Calculated properties

| Compound | Space group | System | Method | Remark | Result | measured |
|---|---|---|---|---|---|---|
| monoclinic InAl5As6 (indium aluminum arsenide) | C2 | neutral vacant indium site, 48-atom cell | HSE06 | - | calculated widest gap near the Fermi level 1.120 eV; calculated gap between filled and empty levels 0.679 eV; net spin moment of the cell 3 μB; largest spin moment on one atom 0.336 μB | - |
| Sc2In3GaN6 | C2/m | neutral Ga-on-In antisite (site 1 of 2), 36-atom cell | HSE06 | - | calculated widest gap near the Fermi level 1.555 eV; calculated gap between filled and empty levels 1.555 eV | - |
| orthorhombic FeTi2O5 (iron titanium oxide) | Cmcm | nitrogen at the oxygen position (next to 1 Fe and 3 Ti), 1 in 30 | HISS | doubtful | calculated widest gap near the Fermi level 1.530 eV | - |
| tetragonal CdAs2 (cadmium arsenide) | I4122 | - | AK13 | - | calculated widest gap near the Fermi level 0.777 eV; calculated gap between filled and empty levels 0.777 eV | band gap = 1.0 eV (tetragonal) |
| monoclinic BaSr2CaSe4 (barium strontium calcium selenide) | P2/m | tellurium at the selenium position (next to 2 Ba, 1 Ca and 3 Sr), 1 in 16 | LDA | - | calculated widest gap near the Fermi level 1.831 eV; calculated gap between filled and empty levels 1.831 eV | - |
| orthorhombic Ba4AgAuO6 (barium silver gold oxide) | Cmcm | sulfur at the oxygen position (site 3 of 3), 1 in 12 | DD-RSH-CAM | - | calculated widest gap near the Fermi level 4.048 eV; calculated gap between filled and empty levels 4.048 eV | - |
| rhombohedral La2CoNiO6 (lanthanum cobalt nickel oxide) | R-3 | tin at the nickel position, 1 in 4 | N12-SX | - | calculated widest gap near the Fermi level 2.450 eV; calculated gap between filled and empty levels 0.000 eV; net spin moment of the cell 4 μB; largest spin moment on one atom 1.332 μB | - |
| triclinic CrVP2O8F2 | P-1 | neutral chromium interstitial, 28-atom cell | r²SCAN0 | doubtful | calculated widest gap near the Fermi level 1.643 eV | - |
| chalcopyrite CuGaS2 | I-42d | - | mTASK | - | calculated widest gap near the Fermi level 1.950 eV; calculated gap between filled and empty levels 1.950 eV | band gap = 2.43 eV (chalcopyrite, 300 K) |
| tetragonal MgCd3S4 (magnesium cadmium sulfide) | P-4m2 | selenium at the sulfur position (next to 2 Cd and 2 Mg), 1 in 16 | HSE06 | - | calculated widest gap near the Fermi level 2.506 eV; calculated gap between filled and empty levels 2.506 eV | - |
| cubic NaPbIrH6 (sodium lead iridium hydride) | F-43m | - | AM05 | - | calculated widest gap near the Fermi level 1.884 eV; calculated gap between filled and empty levels 1.884 eV | - |
| hexagonal BaAlBO3F2 | P-62c | mercury at the aluminum position, 1 in 6 | mBEEF | - | calculated widest gap near the Fermi level 4.283 eV; calculated gap between filled and empty levels 0.000 eV | undoped BaAlBO3F2 (P-62c): optical gap = 7.52 eV (UV absorption edge) |
| monoclinic SiS2 | P21/c | vanadium at the silicon position, 1 in 12 | HSE06+D3(BJ) | - | calculated widest gap near the Fermi level 2.397 eV; calculated gap between filled and empty levels 2.397 eV; net spin moment of the cell 1 μB; largest spin moment on one atom 1.094 μB | - |
| trigonal Hf4SnS3Se7 | P3m1 | phosphorus at the selenium position (site 1 of 7), 4.76% P | MGGAC | - | calculated widest gap near the Fermi level 0.498 eV; calculated gap between filled and empty levels 0.000 eV | - |
| tetragonal CaSO4 | I41/a | indium at the calcium position, 1 in 8 | r²SCAN+D3(BJ) | - | calculated widest gap near the Fermi level 3.212 eV; calculated gap between filled and empty levels 0.172 eV | - |
| triclinic CsCl2 (cesium chloride) | P-1 | neutral vacant cesium site, 30-atom cell | HSE06 | - | calculated widest gap near the Fermi level 2.098 eV; net spin moment of the cell 1 μB; largest spin moment on one atom 0.328 μB | - |
| orthorhombic Ba2TiSnO6 (barium titanium tin oxide) | Amm2 | neutral copper at an interstitial site, 30-atom cell | LDA+U | doubtful | calculated widest gap near the Fermi level 1.183 eV | - |
| ScI3 | - | sheet | N12-SX | - | calculated widest gap near the Fermi level 3.267 eV; calculated gap between filled and empty levels 3.267 eV | - |
| rhombohedral NiCr2TiO6 (nickel chromium titanium oxide) | R3 | bismuth at the titanium position, 1 in 4 | GW (G₀W₀@HSE06) | doubtful | calculated widest gap near the Fermi level 2.293 eV | - |
| rhombohedral La3YO6 (lanthanum yttrium oxide) | R-3 | - | r²SCAN0 | - | calculated widest gap near the Fermi level 6.368 eV; calculated gap between filled and empty levels 6.368 eV | - |
| α-As2Te3 | - | platinum at the arsenic position (6-fold site), 1 in 12 | optB88-vdW | - | calculated widest gap near the Fermi level 0.516 eV; calculated gap between filled and empty levels 0.000 eV | undoped As2Te3 (C2/m): band gap = 1.0 eV (298 K) |
| rhombohedral NaScBi2O6 (sodium scandium bismuth oxide) | R3 | tellurium at the bismuth position (site 1 of 2), 12.5% Te | HSE06 | - | calculated widest gap near the Fermi level 1.433 eV; calculated gap between filled and empty levels 0.000 eV | - |
| monoclinic KNaZn3O4 (potassium sodium zinc oxide) | Cm | neutral vacant oxygen site (next to 1 Na and 3 Zn), 27-atom cell | DD-r²SCANH | - | calculated widest gap near the Fermi level 3.942 eV; calculated gap between filled and empty levels 3.942 eV | - |
| tetragonal Cu4TiTe4 (copper titanium telluride) | I-42m | - | LDA | - | calculated widest gap near the Fermi level 0.990 eV; calculated gap between filled and empty levels 0.990 eV | - |